Calculated properties

formula	symmetry	system	functional	remark	result	experiment
Pd2Sn3(0001) slab	P63/mmc	19.5 Å thick layer	LDA	-	surface energy 1.0 J/m2	-
CsRbScAgF6	R3	-	r2SCAN	-	conduction-band effective mass 0.58 m₀	-
HZn2BO4	P21	neutral Zn vacancy (site 2 of 2), 32-atom cell	LDA	-	total spin moment per cell 2 Bohr magnetons; largest single-site spin moment (m_max) 0.302 Bohr magnetons	-
SrPtPd2As	C2/m	Ba substituting for Sr, 1 in 6	BLYP	-	N(E) within ~0.4 eV of E_F 0.470 states/eV per atom	-
Mg2Au9	C2/m	-	EAM (force field)	without LO-TO splitting	highest Γ-point phonon frequency 297 1/cm	-
RbIn4I5	I4/m	-	HISS	-	calculated VBM–CBM gap 2.5 eV	-
HfRh2Zn	Fm-3m	neutral Zn vacancy, supercell size: 32 atoms, reference: pure elements	HSE06	doubtful: it includes the strain energy of another functional's geometry	formation energy E_f 2.7 eV	-
Cd5ZnS3Se3	R3	substitutional Bi on the Se site (site 3 of 3), 1 out of 12	LDA	-	total spin moment per cell 0.958 Bohr magnetons; largest single-site spin moment (m_max) 0.295 Bohr magnetons	-
CoPt2Ni2	R3m	neutral Co vacancy, 35-atom cell	PBEsol+DMFT	-	largest local d moment surviving at long times in the paramagnet 1.514 Bohr magnetons; largest instantaneous d-shell magnetic moment 1.865 Bohr magnetons	-
Pt2NiCu3(001) slab	I41/amd	16.5 Å thick layer	r2SCAN	-	mean distance to the closest neighbouring atom 2.559 Å; geometric slab thickness excluding atomic radii 14.58 Å; shortest interatomic contact 2.533 Å	-
Ti2Sn3SSe9	P1	substitutional P on the Se site (site 6 of 9), 1 out of 18	rVV10	-	N(E) within ~0.4 eV of E_F 0.468 states/eV per atom	-
CsRbPdS2	Imm2	neutral Pd vacancy, 35-atom supercell	PBEsol	-	total spin moment per cell 2 Bohr magnetons; largest single-site spin moment (m_max) 0.299 Bohr magnetons	-
La3YPtCu3	Pmm2	-	r2SCAN+rVV10	-	N(E) within ~0.4 eV of E_F 0.811 states/eV per atom; mixing enthalpy with respect to Pmm2 Y4PtCu3 and Pmm2 La4PtCu3 7.574 meV atom⁻¹	-
CdSnO2	Pmm2	neutral Cd vacancy (site 1 of 2), 24-atom cell	r2SCAN+D3(BJ)	-	average nearest-neighbor outward relaxation at the defect site 0.414 Å; displacement d_max of the most displaced host atom 0.946 Å	-
plumbic oxide (PbO2)	Pnma	substitutional Ir on the Pb site, 1 out of 8	PET-MAD-S 1.6 (machine-learned potential)	-	substitution energy 0.7 eV	-
Ga3B2P3Sb2(11-20) slab	R3m	5.6 Å thick layer	LDA	doubtful: it includes the strain energy of another functional's geometry	surface energy 0.7 J/m2	-
MgCr5Te3Se5	Cm	-	r2SCAN	-	mean nearest-neighbour (NN) distance of tellurium for a coordination number of 4 2.806 Å; mean nearest-neighbour (NN) distance of selenium for a coordination number of 4 2.567 Å	-
cadmium diiodide (CdI2)	-	neutral Cd vacancy in a sheet, 36-atom supercell	r2SCAN	-	thickness between the outermost atoms 3.488 Å; average nearest-neighbor outward relaxation at the defect site 0.066 Å; displacement d_max of the most displaced host atom 0.081 Å	-
Ti2Fe2IrRhAl2	P-4m2	neutral antisite Ir on the Al sublattice, 32-atom supercell	MS1	-	largest single-site spin moment (m_max) 0.874 Bohr magnetons	-
ScIrCoIn	F-43m	neutral antisite Sc on the In sublattice, 32-atom supercell	r2SCAN+SOC	doubtful	N(E) within ~0.4 eV of E_F 0.379 states/eV per atom	-
MoNi3	P63/mmc	substitutional Re on the Mo site, 1 out of 6	AM05	-	N(E) within ~0.4 eV of E_F 1.130 states/eV per atom	-
Gd2ZrO5	Cmcm	(001) surface, 16.3 Å film	PBEsol	-	net spin moment 1.8 μ_B/atom	-
zinc monosulfide (ZnS)	P3m1	substitutional Ti on the Zn site (site 3 of 8), 1 out of 24	HSE06	-	calculated highest occupied to lowest unoccupied eigenvalue gap 1.547 eV; total spin moment per cell 2 Bohr magnetons; largest single-site spin moment (m_max) 1.552 Bohr magnetons	-
manganese monoselenide (MnSe)	P4/nmm	substitutional In on the Mn site, 1 out of 16	PBEsol+DMFT	-	largest local d moment surviving at long times in the paramagnet 4.116 Bohr magnetons; largest instantaneous d-shell magnetic moment 4.197 Bohr magnetons	-
MgZn2O3	Cc	-	HSE06	-	calculated largest gap near E_F 3.236 eV; calculated highest occupied to lowest unoccupied eigenvalue gap 3.236 eV	MgZn2O3 (alloy, P63mc): band gap = 3.99 eV (film, optical transmission)
ZrNi4Ga	F-43m	neutral Zr vacancy, supercell size: 24 atoms, reference: pure elements	OFR2	doubtful: it includes the strain energy of another functional's geometry	formation energy E_f 3.0 eV	-
Ti2NiAl3(10-10) slab	P63/mmc	4.4 Å thick layer	HSE12s	-	N(E) within ~0.2 eV of E_F 0.373 states/eV per atom; spin polarization P close to the Fermi level -4.18 %; largest single-site spin moment (m_max) 1.115 Bohr magnetons	-
distrontium diphosphate (Sr2P2O7)	C2/m	(110) slab, 11.4 Å thick layer	r2SCAN+D3(BJ)-ATM	-	surface energy 0.6 J/m2	-
Ti4Mo(110) slab	I4/m	10.1 Å thick layer	SCAN+rVV10	-	calculated VBM–CBM gap 0.0 eV	-
CaNiGa2(001) slab	Cmcm	13.8 Å thick layer	optPBE-vdW	-	work function φ 4.2 eV	-
YScZnIn	F-43m	-	PET-OMat-S (machine-learned potential)	-	formation enthalpy -0.4 eV per atom	-
ZrTiMo2Ge2	Pmn21	-	mBEEF	-	N(E) within ~0.4 eV of E_F 0.489 states/eV per atom	-